DFT results

crystal, space group, system, method, remark, result, observed
gaseous GaMe2Et⁻, -, "doublet, anion of: ethyldimethylgallium", ωB97X-D3(BJ), the ion is at best metastable, Ga(center)–C(ligand) distance 2.043 Å; angle subtended at Ga by two C atoms 110 degrees, -
zinc-blende CdTe, F-43m, -, PBEsol (partly with r²SCAN force constants) + Boltzmann transport (3- and 4-phonon and isotope scattering), "well above measurements, though those samples conduct poorly", 200 K lattice thermal conductivity 10.5 W/m·K; 300 K lattice thermal conductivity 6.16 W/m·K; 400 K lattice thermal conductivity 4.20 W/m·K; 600 K lattice thermal conductivity 2.39 W/m·K, thermal conductivity 7.5 W/(m K) (300 K)
polar o-phase of ZrO2 (space group Pca2_1) doped with Nb at 12.5% of cation sites and charge-balanced by vacancies on 3.12% of cation sites, -, "zero external stress, single Zr27Nb4O64 SQS cell, concerted ferroelectric switching by O migration across the cation layers via Pbcm", GGA-PBEsol, not checked against measurements, polarization switching barrier 136.2 meV per formula unit; E_reversed − E_initial (dopants fixed in place) 0.9 meV per formula unit; switched charge density along c divided by two (Ps) 66.4 μC cm⁻², -
carbon, #227, "indium substitutional, net charge -1 e", HSE06 hybrid DFT, "from a small supercell, whose images affect the defect strongly", isotropic on-site force constant of In 48.7 eV/Å², -
the Σ13 (320)[001] symmetric tilt grain boundary in rutile SnO2, -, -, r2SCAN meta-GGA, not checked against measurements; may depend on the cell's size, work of separation from the relaxed surface energies of the pristine crystal 2.03 J m⁻², -
the Σ31 (7-32)[11-2] symmetric tilt grain boundary in CsCl-type IrAl, -, -, LAK + Landauer transport, the same calculation in r2SCAN missed its lab check on pure metals' clean boundaries, areal resistance 9.63 fΩ m²; average reflection probability R 73.1 %; ballistic Landauer conductance per unit area 0.07594 ×10¹⁵ S/m², -
O vacancy holding one H in amorphous In-Ga oxide (In:Ga = 1:1), -, "charge state +1, H bonded to two In atoms (1.81 and 1.99 Å), closest O 2.65 Å away from H", r2SCAN meta-GGA, a learned potential made the glass; this method's wavenumbers just missed their lab check, highest-frequency H vibrational mode (harmonic) 1625 cm^-1; net charge on H by Bader partitioning -0.44 e, -
bare Ru(0001), -, "O atom (bonded to 2 H, and to Ru of the surface) of intact adsorbed H2O, coverage 0.99 per nm²", r²SCAN on r²SCAN+rVV10 geometries, -, "atoms-in-molecules (AIM) charge on O in the ground state -1.24 e; Bader atomic charge q(O) in the core-hole final state, hole charge counted -1.30 e; adsorbate Bader electron gain in the core-hole state (overstates charge transfer) 0.54", -